Simulation summary

According to DFT-PBEsol, zinc-blende ZnS (F4̄3m, no. 216) (-2% isotropic strain within the (111) plane) has a cell volume per atom of 18.7 Å^3/atom. As measured, unstrained ZnS (F-43m) has a volume of 19.78 Å³/atom (diffraction).
According to DFT-PBEsol, cubic PdNiIn₂ (Fm3̄m, no. 225) has a cell volume per atom of 16.1 Å^3/atom.